{"formula": "monoclinic MgSbSeSI", "sg": "#12", "xc": "r2SCAN meta-GGA", "highest zone-centre vibration of the computed cell [cm⁻¹]": 287.5, "energy of mixing from MgSbSe2I and MgSbS2I in the C2/m structure [meV/atom]": 2.354}
{"formula": "tetragonal Na2YGaS4", "sg": "#82", "xc": "DFT (PBEsol)", "remark": "doubtful: it relaxed to a cell whose proportions differ from the given one's by over 8%; without LO-TO splitting", "top optical phonon [cm⁻¹]": 340}
{"formula": "FeCo2Sn4", "sg": "I4/mmm", "xc": "r2SCAN meta-GGA", "remark": "doubtful", "elastic constant C44 [GPa]": 17.42, "Poisson's ratio (Hill average)": 0.400, "longitudinal speed of sound in a polycrystal [km/s]": 3.735, "transverse speed of sound in a polycrystal [km/s]": 1.526, "elastic Debye temperature [K]": 198.4}
{"formula": "tetragonal NbNi2Si3", "sg": "#115", "xc": "DFT (PBEsol)", "remark": "without LO-TO splitting", "top optical phonon [cm⁻¹]": 370}
{"formula": "rhombohedral AsCrF6", "sg": "#148", "xc": "r2SCAN+rVV10", "hole mass (harmonic mean over directions) [m_e]": 3.188, "largest spin moment on one atom [μB]": 2.551}
{"formula": "tetragonal silver gallium sulfide", "xc": "SCAN+rVV10", "volume [Å³ per atom]": 21, "lab value": "volume 21.15 Å³/atom (diffraction)"}
{"formula": "monoclinic YTeH", "sg": "#12", "xc": "PBE0-1/3+SOC", "theoretical band gap [eV]": 1.7}
{"formula": "rhombohedral InAl4AsSb4", "sg": "#160", "xc": "HSE06 hybrid DFT", "lowest optical phonon at the zone centre (negative if imaginary) [cm⁻¹]": 36.49}
{"formula": "BaC2", "sg": "C2/c", "xc": "r2SCAN meta-GGA", "volume [Å³ per atom]": 23}
{"formula": "tetragonal ZrGa2Ge", "sg": "#139", "xc": "DFT-LDA", "energy of formation [eV per atom]": -0.5}
{"formula": "tetragonal Cu3Te2", "sg": "#99", "case": "on the lattice of Ag3Te2", "xc": "SCAN", "theoretical band gap [eV]": 0.0}
{"formula": "orthorhombic KTlSeS", "sg": "#46", "case": "+0.75% uniaxial strain along [010]", "xc": "r2SCAN meta-GGA", "remark": "without LO-TO splitting", "top optical phonon [cm⁻¹]": 272}
{"formula": "Sr2SSe", "sg": "R3m", "xc": "DFT (PBEsol)", "lowest optical phonon at the zone centre (negative if imaginary) [cm⁻¹]": 94.89, "mean lattice thermal conductivity at 300 K [W/(m K)]": 4.609, "lattice thermal conductivity across the c axis at 300 K [W/(m K)]": 4.804, "lattice thermal conductivity along the c axis at 300 K [W/(m K)]": 4.220, "mean lattice thermal conductivity at 300 K with a single isotope of each element [W/(m K)]": 4.688}
{"formula": "trirutile magnesium tantalate", "case": "+1.6% uniaxial strain along [110]", "xc": "HSE06 hybrid DFT", "mean transverse strain [%]": -0.198}
{"formula": "Mg3AuGa3Ge2", "sg": "P-62m", "xc": "mBEEF", "density of states within about 0.2 eV of the Fermi level [states/eV per atom]": 0.277}
{"formula": "HfZrCu2", "sg": "P4mm", "xc": "optB88-vdW", "density of states within about 0.2 eV of the Fermi level [states/eV per atom]": 0.577, "mean Fermi velocity [10⁵ m/s]": 4.683}